Calculations on trigonal MgPbSe₃Sn (P3m1, trigonal) with PET-OMAD-S (machine-learned potential) yield a B0 of 53 GPa.

Calculations on rhombohedral MgSe₂Zn (R3m, rhombohedral) with PBEsol yield a B0 of 55 GPa.

Calculations on zircon-type lutetium orthovanadate with PBEsol yield a B0 of 147 GPa. Experimentally, it has a bulk modulus of 147 GPa (powder, high-pressure X-ray diffraction in methanol-ethanol).

With PBEsol, we obtain for L12 AuCu3 (Pm-3m) a B0 of 175 GPa. Experiment gives it a bulk modulus of 152 GPa.

With PBE+D3(BJ), we obtain for GeSiC2 (P-6m2) a B0 of 87 GPa.

With LDA, we obtain for Ir2CuAl (P4/mmm) a B0 of 272 GPa.

With PBE, we obtain for cubic C₃Ge₅ (P4̄3m, cubic) a B0 of 124 GPa.

Calculations on trigonal CHfNTi (P3m1, trigonal) with PBEsol yield a B0 of 235 GPa.

Calculations on Sc4Sb3P (Pm-3m) with PBEsol yield a B0 of 78 GPa.

Calculations on rock-salt magnesia (pressure: 1.5 GPa) with PBEsol yield a B0 of 164 GPa. Measurements on MgO (NaCl-type cubic, Fm-3m) at ambient pressure find a bulk modulus of 160 GPa (powder, 300 K, synchrotron XRD in diamond-anvil cell).

Calculations on trigonal AlB₂N₂P (P3m1, trigonal) with PET-OMat-S (machine-learned potential) yield a B0 of 195 GPa.

Calculations on cubic Al₃As₄Ga (P4̄3m, cubic) with PBEsol yield a B0 of 71 GPa.

With PET-OMAD-S (machine-learned potential), we obtain for AlB2-type zirconium diboride (P6/mmm, hexagonal) a B0 of 221 GPa. In the lab, ZrB2 (P6/mmm) shows a bulk modulus of 240.1 GPa (single crystal, 300 K, rectangular parallelepiped resonance).

Calculations on YAlN2 (P3m1) (+1.5% biaxial strain in the (0001) plane) with PBEsol yield a B0 of 132 GPa.

Calculations on cubic Br₄Na₃Rb (Pm3̄m, cubic) with PET-OMAD-S (machine-learned potential) yield a B0 of 19 GPa.

Calculations on YLuNi2Sb2 (P-4m2) with PET-OMAD-S (machine-learned potential) yield a B0 of 101 GPa.

Calculations on 2H-CuYO2 (P63/mmc) with PBEsol yield a B0 of 127 GPa.

With PBEsol, we obtain for tetragonal CN₂Nb₃ (I4/mmm, tetragonal) a B0 of 321 GPa.

With PBEsol, we obtain for tetragonal LuN₂Ti (P4/mmm, tetragonal) a B0 of 229 GPa.

Calculations on ZrNbC2 (P4/mmm) with PBEsol yield a B0 of 277 GPa.

With PBE+D3(BJ), we obtain for 1T-tin(IV) sulfide (biaxially strained by -0.5% in the (0001) plane) a B0 of 37 GPa. Experimentally, unstrained SnS2 (P-3m1) has a bulk modulus of 27.9 GPa.

With PBEsol, we obtain for GaAl2As3 (I-4m2) a B0 of 71 GPa.

Calculations on antifluorite magnesium stannide (pressure: 0.5 GPa) with PBEsol yield a B0 of 46 GPa. Experiment gives Mg2Sn (Fm-3m) at ambient pressure a bulk modulus of 41.3 GPa (Voigt average from measured stiffnesses).

With PBEsol, we obtain for α-N₂SZr₂ (biaxially strained by -1% in the (0001) plane) a B0 of 181 GPa.

Calculations on VB2 (P6/mmm) (on the lattice of TaB2) with PBEsol yield a B0 of 146 GPa. Measurements on VB2 (P6/mmm) find a bulk modulus of 262 GPa (high-pressure X-ray diffraction).

Calculations on ε-TiH2 (I4/mmm) with PET-MAD-S 1.6 (machine-learned potential) (remark: doubtful: it relaxed to a cell whose proportions differ from the given one's by over 8%) yield a B0 of 116 GPa. As measured, it has a bulk modulus of 142 GPa (powder, synchrotron X-ray diffraction to 90 GPa).

Calculations on rock-salt potassium fluoride with PBE yield a B0 of 30 GPa. As measured, KF (Fm-3m) has a bulk modulus of 30.5 GPa.

With PET-OMAD-S (machine-learned potential), we obtain for ScNi (Pm-3m) (at 12 GPa) a B0 of 158 GPa.

With PBEsol, we obtain for rock-salt TiN (Fm-3m) a B0 of 301 GPa. When it is measured, the bulk modulus is 277 GPa.

With PBEsol, we obtain for tetragonal Ru₃Ta₂Ti (P4/mmm, tetragonal) a B0 of 261 GPa.

Calculations on trigonal GaHSiSr (P3m1, trigonal) (biaxially strained by -2% in the (0001) plane) with PBEsol yield a B0 of 64 GPa.

With LDA, we obtain for tetragonal TaW₂ (I4/mmm, tetragonal) a B0 of 296 GPa.